Simulation summary

* RbSbF6 (space group R-3): PBEsol volumetric mass density 4.044 g/cm3, average nearest-neighbor distance 2.041 Å, a 7.684 Å, mean Rb-site bond distance (CN = 12) 3.053 Å [experimental value: a = 7.67 Å (single crystal, single-crystal X-ray diffraction)]
* In3BP2As2 (space group Pmm2, No. 25): r2SCAN volumetric mass density 5.145 g/cm3, average nearest-neighbor distance 2.323 Å, a 3.948 Å, unit cell dimension b 8.063 Å, unit cell dimension c 5.749 Å, mean B-site bond distance (CN = 4) 2.167 Å
* vanadium niobium oxide (VNbO4) (space group Cmmm, No. 65), alternating spin-up and spin-down (010) planes: PBEsol volumetric mass density 5.339 g/cm3, average nearest-neighbor distance 1.972 Å
* GeSb (space group Fm-3m, No. 225): PBEsol volumetric mass density 6.884 g/cm3, average nearest-neighbor distance 2.862 Å, a 5.724 Å, mean Ge-site bond distance (CN = 6) 2.862 Å